Simulation summary

Q: What does LDA give for B2 FeCo (Pm-3m)?
A: The atomic volume is 10.6 Å3/atom.
Experimentally, FeCo (Pm-3m) has a volume of 11.66 Å³/atom (diffraction).